In the lab, unstrained YNbO4 (C2/c) shows a band gap of 4.1 eV. With HSE06@PBE, we obtain for M-yttrium orthoniobate (+2.25% uniaxial strain along [001], other dimensions held) a calculated band gap of 5.6 eV.
With PBEsol, we obtain for tetragonal GeGa2Te4 (space group I-4m2, no. 119) a D(E) averaged from about 0.2 eV below to about 0.2 eV above E_F of 0.588 states/eV per atom.
Calculations on Ta2Nb2VMoN6 (space group P-6) with r2SCAN yield a length of lattice vector a of 5.156 angstrom, a c-axis lattice parameter of 5.729 angstrom, a ρ_calc of 9.803 g cm⁻³ and a mean NN distance of 2.058 angstrom.
With r2SCAN, we obtain for monoclinic Ta4VC5 (space group C2/m, no. 12) a heat of formation of -0.7 eV per atom.
With r2SCAN, we obtain for tetragonal PbAg2O2 (space group I4_1/amd, no. 141) a ρ_calc of 8.955 g cm⁻³, a mean NN distance of 2.165 angstrom, a length of lattice vector a of 5.622 angstrom, a c-axis lattice parameter of 10.68 angstrom and a Pb-site bond length averaged over the 2 nearest neighbours of 2.453 angstrom.
In the lab, AlTaO4 (C2/m) at ambient pressure shows a volume of 11.73 Å³/atom (diffraction). Calculations on AlTaO4 (space group P-4m2) (at 8 GPa) with PET-OMat-S+D3(BJ) (machine-learned potential) yield a V/N of 10 Å3/atom.
With PBE+D3(BJ), we obtain for tetragonal MgSn2ZnO4 (space group P4/nmm, no. 129) a calculated E_g (direct) of 1.598 eV.
With PBE, we obtain for rhombohedral Mo6FeCo6 (space group R-3m, no. 166) a largest on-site spin moment of 2.170 Bohr magnetons.